AlB<sub>2</sub> in P6/mmm, #191 was studied in LDA (remark: without LO-TO splitting), where its highest optical phonon frequency at Γ equals 1002 cm^-1. Measurements on it find a highest zone-centre phonon of 980 cm⁻¹ (hexagonal AlB2-type, Raman scattering).
Within LDA, InGaSTe2 in Cc (-1% biaxial strain in the (001) plane) is found to have an average volume per atom of 29.0 Å³ per atom.
Within HSE06, PtNi2Ga in I-4m2 is found to have a magnetic moment per atom of 0.42 Bohr magnetons per atom.
ZrV5N6 in P-3m1 was studied in PBEsol (remark: without LO-TO splitting), where its highest optical phonon frequency at Γ equals 617 cm^-1.
antiperovskite OPbSr<sub>3</sub> in Pm-3m, #221 was studied in HSE06, where its average volume per atom equals 27.6 Å³ per atom. In the lab, it shows a volume of 27.32 Å³/atom (diffraction).
Within r²SCAN-L, ordered Mg<sub>1.5</sub>Zn<sub>0.5</sub>YSi<sub>2</sub> in Fmmm, #69 is found to have an average volume per atom of 19.2 Å³ per atom.
Within PBEsol, In in Cmcm, #63 is found to have a minimum optical phonon frequency ω<sub>min</sub> at the Γ point (imaginary modes negative) of 21.58 cm^-1.
Within PBEsol, ordered Ge<sub>0.5</sub>Si<sub>0.5</sub>C in R3m, #160 (uniaxial strain ε = -1% along [0001]) is found to have a minimum optical phonon frequency ω<sub>min</sub> at the Γ point (imaginary modes negative) of 159.5 cm^-1, a Tr(κ<sub>L</sub>)/3 at room temperature of 193.1 W/mK, a κ<sub>lat</sub> ⊥ c at room temperature of 223.3 W/mK, a c-axis component of the lattice thermal conductivity tensor at room temperature of 132.6 W/mK and a directionally averaged lattice thermal conductivity at room temperature without isotope scattering of 251.0 W/mK.
CTi<sub>2</sub>Zr in C2/m, #12 was studied in rev-vdW-DF2, where its DOS within ~0.2 eV of E<sub>F</sub> equals 0.881 states/eV per atom.
Within M05-2X, Ga<sub>2</sub>N<sub>4</sub>SiSr in I-42m, #121 (at the lattice parameters of CaGa<sub>2</sub>SiN<sub>4</sub>) is found to have a theoretical band gap of 6.04 eV.
Ag<sub>4</sub>Br<sub>5</sub>Na in I4/mmm, #139 ((001) biaxial strain, ε = +1.6%) was studied in PBEsol, where its elastic strain energy equals 2.332 meV/atom and its average of the two in-plane principal stresses (tension taken as positive) equals 0.958 GPa.
Cd<sub>2</sub>Cl<sub>7</sub>K<sub>3</sub> in I4/mmm, #139 was studied in r2SCAN, where its ρ equals 2.816 g/cm3, its average nearest-neighbour interatomic distance equals 2.749 Å, its unit-cell parameter a equals 5.200 Å, its c equals 25.74 Å and its d<sub>avg</sub> (K site to first-shell neighbours) equals 3.543 Å.
Within r2SCAN, trirutile-type Bi<sub>2</sub>MgO<sub>6</sub> (uniaxial strain ε = +1% along [001]) (remark: without LO-TO splitting) is found to have a highest optical phonon frequency at Γ of 670 cm^-1.
Within PET-OMat-S (machine-learned potential), LiTe<sub>2</sub>Y in P4/mmm, #123 is found to have an elastic constant C<sub>44</sub> of 16.06 GPa, a Hill-averaged Poisson ratio of 0.264, a polycrystalline longitudinal sound velocity of 3.864 km/s, a S-wave velocity of the polycrystalline material of 2.189 km/s and a Θ<sub>D</sub> (elastic) of 236.5 K.
Within PBEsol, GaMg<sub>7</sub> in Fm-3m, #225 is found to have a Hill-averaged Poisson ratio of 0.276, a polycrystalline longitudinal sound velocity of 5.379 km/s, a S-wave velocity of the polycrystalline material of 2.992 km/s and a Θ<sub>D</sub> (elastic) of 356.5 K.
Within r2SCAN, ordered Al<sub>0.25</sub>In<sub>0.75</sub>P in P-43m, #215 (uniaxial strain ε = -3% along [111]) is found to have an average volume per atom of 23.9 Å³ per atom.
RuPt in Pmma (on the lattice of FePt) was studied in PET-OMat-S (machine-learned potential), where its Γ-point frequency of the computational cell's topmost phonon branch equals 238.7 cm^-1.
Within HISS, HfNbNi in P4/nmm, #129 is found to have a DOS within ~0.4 eV of E<sub>F</sub> of 0.602 states/eV per atom.
Within r2SCAN, GeMgS<sub>4</sub>Zn in I-4, #82 is found to have an average volume per atom of 21.8 Å³ per atom.
Ba<sub>2</sub>InO<sub>6</sub>P in Fm-3m, #225 was studied in PBEsol, where its average volume per atom equals 12.2 Å³ per atom.
Bi<sub>3</sub>Sn in Pmm2, #25 was studied in PBEsol (remark: doubtful), where its Fermi-surface average of v<sub>F</sub> equals 6.344 10⁵ m/s.
Within PBEsol, Ge<sub>2</sub>Pt<sub>3</sub>SnTi<sub>3</sub> in I-4m2, #119 (remark: doubtful) is found to have an average electronic part of the relative permittivity of 19.66 and a zero-frequency electronic refractive index (directional average) of 4.433.
AgAlMg<sub>2</sub>S<sub>4</sub> in I-42m, #121 was studied in PBEsol, where its hole effective mass (harmonic mean over directions) equals 1.793 mₑ, its arithmetic mean of the Voigt and Reuss shear moduli equals 19.44 GPa, its isotropic Young's modulus in the Voigt–Reuss–Hill (VRH) scheme equals 53.02 GPa, its elastic constant C<sub>11</sub> equals 81.82 GPa and its elastic constant C<sub>12</sub> equals 58.66 GPa.
Within HISS+SOC, AuCaSbSr in F-43m, #216 is found to have a theoretical direct band gap of 0.529 eV.
MgScTi2N in P4/mmm was studied in PET-MAD-S 1.6 (machine-learned potential), where its enthalpy of formation equals -0.78 eV per atom.
Within r2SCAN, In3Ga2P3Sb2 in R3m is found to have a minimum optical phonon frequency ω<sub>min</sub> at the Γ point (imaginary modes negative) of 26.96 cm^-1.
Cu<sub>3</sub>Sn in I4/mmm, #139 was studied in optB88-vdW, where its average volume per atom equals 14.6 Å³ per atom. In the lab, Cu3Sn (Cmcm) shows a volume of 14.29 Å³/atom (293 K, diffraction).
MgHg2ZnTe4 in P-4m2 was studied in mBJ, where its hole effective mass (harmonic mean over directions) equals 0.251 mₑ.
monoclinic V10CrMo in #12 was studied in r2SCAN, where its average distance from Cr to its 8 nearest neighbors equals 2.564 Å and its average distance from Mo to its 8 nearest neighbors equals 2.575 Å.
AsBi<sub>3</sub>Ga<sub>3</sub>In in R3m, #160 (at the lattice parameters of InGa<sub>3</sub>AsSb<sub>3</sub>) was studied in PET-OMAD-S (machine-learned potential) (remark: without LO-TO splitting), where its highest optical phonon frequency at Γ equals 253 cm^-1.
BaPtP2 in P2/m was studied in MS2, where its theoretical band gap equals 0.00 eV.
MnN<sub>2</sub>Ni<sub>5</sub>Sn<sub>2</sub> in I4/mmm, #139 was studied in WC, where its DOS within ~0.4 eV of E<sub>F</sub> equals 0.570 states/eV per atom, its spin polarization P close to the Fermi level equals 11.48 % and its maximum atom-resolved spin moment equals 2.743 Bohr magnetons.